First-principles data

With PBE, we obtain for rhombohedral InGaZnO₄ (IGZO) (space group #160) a computed width of the largest electronic gap close to E_F of 1.080 eV and a computed highest occupied to lowest unoccupied eigenvalue gap of 1.080 eV. In experiments on InGaZnO4 (R-3m), the band gap is 3.27 eV (powder, optical gap).
With r2SCAN+rVV10, we obtain for a Bi atom occupying a Si lattice site (site 1 of 3) in monoclinic SnGe₂Si₃N₈ (space group #6) (1 in 6) (remark: doubtful) a computed width of the largest electronic gap close to E_F of 0.695 eV.
Calculations on Cs2ClI (space group R-3m) with PBEsol0 yield a computed width of the largest electronic gap close to E_F of 5.907 eV and a computed highest occupied to lowest unoccupied eigenvalue gap of 5.907 eV.
Calculations on β-silicon carbide with PBE+D3 yield a computed width of the largest electronic gap close to E_F of 1.416 eV and a computed highest occupied to lowest unoccupied eigenvalue gap of 1.416 eV. In the lab, it shows a band gap of 2.23 eV (3C, 300 K).
Calculations on rhombohedral ordered WS₁.₅Se₀.₅ (space group #160) with GFN1-xTB (tight binding) yield a computed width of the largest electronic gap close to E_F of 1.525 eV and a computed highest occupied to lowest unoccupied eigenvalue gap of 1.525 eV.
With r2SCAN+D3(BJ), we obtain for an Al atom occupying a Sn lattice site in 1T-tin diselenide (space group #164) (1 in 9) a computed width of the largest electronic gap close to E_F of 0.721 eV and a computed highest occupied to lowest unoccupied eigenvalue gap of 0.000 eV. When SnSe2 (P-3m1) is measured, the band gap is 1.0 eV (n-type).
Calculations on an Y atom occupying a Hf lattice site (site 2 of 3) in triclinic Hf₃ZrS₇Se (space group #1) (1 in 6) with MS2 yield a computed width of the largest electronic gap close to E_F of 0.644 eV and a computed highest occupied to lowest unoccupied eigenvalue gap of 0.000 eV.
With AM05, we obtain for Cl substituting for Se in Mg2Zn2S3Se (space group P3m1) (under +1.6% of biaxial strain in the (0001) plane (on the ordered crystal's own axes), 1 in 4) (remark: doubtful) a computed width of the largest electronic gap close to E_F of 2.341 eV.
With LDA, we obtain for a Ga atom occupying a Si lattice site (site 2 of 3) in orthorhombic ordered Ge₀.₃₇₅Si₀.₆₂₅ (space group #35) (2.5% Ga) a computed width of the largest electronic gap close to E_F of 0.312 eV and a computed highest occupied to lowest unoccupied eigenvalue gap of 0.000 eV.
Calculations on rhombohedral Sb2Te3 (space group R-3m) with HSE06 yield a computed width of the largest electronic gap close to E_F of 0.531 eV and a computed highest occupied to lowest unoccupied eigenvalue gap of 0.531 eV. When it is measured, the band gap is 0.3 eV (300 K).
With r2SCAN+rVV10, we obtain for W2Se3Te (space group P3m1) a computed width of the largest electronic gap close to E_F of 0.962 eV and a computed highest occupied to lowest unoccupied eigenvalue gap of 0.962 eV.
Calculations on rhombohedral In₂GaAlO₆ (indium gallium aluminum oxide) (space group #146) with PBE yield a computed width of the largest electronic gap close to E_F of 2.021 eV and a computed highest occupied to lowest unoccupied eigenvalue gap of 2.021 eV.
With PBE+D3(BJ), we obtain for a neutral Se-site vacancy (site 3 of 3) in trigonal MoWSSe₃ (space group #156) (24-atom cell) a computed width of the largest electronic gap close to E_F of 0.588 eV and a computed highest occupied to lowest unoccupied eigenvalue gap of 0.588 eV.
With PBE, we obtain for La substituting for Y (site 1 of 2) in YScInN3 (space group P3m1) (1 in 6) a computed width of the largest electronic gap close to E_F of 0.977 eV and a computed highest occupied to lowest unoccupied eigenvalue gap of 0.977 eV.
With PBE0, we obtain for monoclinic ordered Ga₀.₇₅Al₀.₂₅N (space group #8) a computed width of the largest electronic gap close to E_F of 4.457 eV and a computed highest occupied to lowest unoccupied eigenvalue gap of 4.457 eV. Measurements on Ga0.75Al0.25N (alloy, P63mc) find a band gap of 3.95 eV (film, 106 nm, 300 K, spectroscopic ellipsometry).
Calculations on rhombohedral TiSiC₂ (space group #160) (under -1% of biaxial strain in the (0001) plane (on the ordered crystal's own axes)) with HSE06 yield a computed width of the largest electronic gap close to E_F of 2.154 eV and a computed highest occupied to lowest unoccupied eigenvalue gap of 2.154 eV.
With PBE+D3, we obtain for Sb substituting for Ge (site 2 of 5) in Ge5SiN8 (space group Pm) (1 in 10) (remark: doubtful) a computed width of the largest electronic gap close to E_F of 1.547 eV.
With HSE06@PBE, we obtain for pyrite-type zinc diselenide (space group #205) a computed width of the largest electronic gap close to E_F of 1.585 eV and a computed highest occupied to lowest unoccupied eigenvalue gap of 1.585 eV.
Calculations on a neutral As-on-Ga antisite (next to 3 As and 1 P) in CuPt-ordered Ga2PAs (space group R3m) (28-atom cell) with PBE yield a computed width of the largest electronic gap close to E_F of 0.281 eV and a computed highest occupied to lowest unoccupied eigenvalue gap of 0.093 eV. As measured, undoped GaP0.5As0.5 (alloy, F-43m) has a band gap of 2.05 eV.
With PBEsol0, we obtain for SnSi2Ge3 (space group P3m1) a computed width of the largest electronic gap close to E_F of 0.370 eV and a computed highest occupied to lowest unoccupied eigenvalue gap of 0.370 eV.
With HSE06@PBE, we obtain for trigonal Zn₃SeTe₂ (space group #156) a computed width of the largest electronic gap close to E_F of 1.424 eV and a computed highest occupied to lowest unoccupied eigenvalue gap of 1.424 eV.
Calculations on a neutral O vacancy in Au2O (space group Pn-3m) (24-atom cell) with PBEsol0 yield a computed width of the largest electronic gap close to E_F of 2.443 eV and a computed highest occupied to lowest unoccupied eigenvalue gap of 2.443 eV.
With PBE+D3, we obtain for Ga substituting for Si (site 5 of 7) in SnSi7C8 (space group R3m) (4.76% Ga) a computed width of the largest electronic gap close to E_F of 0.466 eV and a computed highest occupied to lowest unoccupied eigenvalue gap of 0.000 eV.
With r2SCAN, we obtain for a sheet of Zr3HfSe8 a computed width of the largest electronic gap close to E_F of 1.286 eV and a computed highest occupied to lowest unoccupied eigenvalue gap of 1.286 eV.
Calculations on Ni2HfTiO6 (space group R3) with PBEsol yield a computed width of the largest electronic gap close to E_F of 0.940 eV and a computed highest occupied to lowest unoccupied eigenvalue gap of 0.940 eV.
Calculations on a neutral S-site vacancy (next to 3 Sn) in rhombohedral HfSn₃S₈ (hafnium tin sulfide) (space group #166) (24-atom cell) with HSE06@PBE yield a computed width of the largest electronic gap close to E_F of 1.035 eV and a computed highest occupied to lowest unoccupied eigenvalue gap of 1.035 eV.
Calculations on beta-gallium(II) sulfide (space group #194) (under -2.25% of biaxial strain in the (0001) plane) with HSE06 yield a computed width of the largest electronic gap close to E_F of 2.456 eV and a computed highest occupied to lowest unoccupied eigenvalue gap of 2.456 eV. Experimentally, unstrained GaS (P63/mmc) has a band gap of 2.53 eV.
With PBE, we obtain for a neutral O-site vacancy (site 5 of 5) in monoclinic SiO₂ (silica) (space group #5) (24-atom cell) a computed width of the largest electronic gap close to E_F of 5.176 eV and a computed highest occupied to lowest unoccupied eigenvalue gap of 5.176 eV. In the lab, SiO2 (P3221) shows an optical gap of 8.5 eV (the onset of absorption, not the exciton's peak, at 80 K, by optical absorption, on a single crystal).
With HSE03, we obtain for TlScS2 (space group P63/mmc) (under +1% of biaxial strain in the (0001) plane) a computed width of the largest electronic gap close to E_F of 1.236 eV and a computed highest occupied to lowest unoccupied eigenvalue gap of 1.236 eV. In experiments on unstrained TlScS2 (P63/mmc), the band gap is 1.51 eV (optical).
Calculations on olivine-type magnesium thioaluminate with PBE yield a computed width of the largest electronic gap close to E_F of 3.031 eV and a computed highest occupied to lowest unoccupied eigenvalue gap of 3.031 eV. When it is measured, the band gap is 4.14 eV (single crystal, 300 K, optical energy gap).
With LAK, we obtain for a Si atom occupying a Sb lattice site (next to 2 Al and 2 Ga) in monoclinic ordered Ga₀.₂Al₀.₈Sb (space group #8) (1 in 15) a computed width of the largest electronic gap close to E_F of 1.494 eV and a computed highest occupied to lowest unoccupied eigenvalue gap of 0.000 eV. Measurements on Ga0.2Al0.8Sb (alloy, F-43m) find a band gap of 1.49 eV (300 K, cast ingot, p-type 8.6e17 to 2.8e18 cm-3, optical).
Calculations on a Cl atom occupying a S lattice site in orthorhombic ordered SnS₀.₅Se₀.₅ (space group #31) (1 in 8) with r2SCAN+rVV10 yield a computed width of the largest electronic gap close to E_F of 0.625 eV and a computed highest occupied to lowest unoccupied eigenvalue gap of 0.000 eV.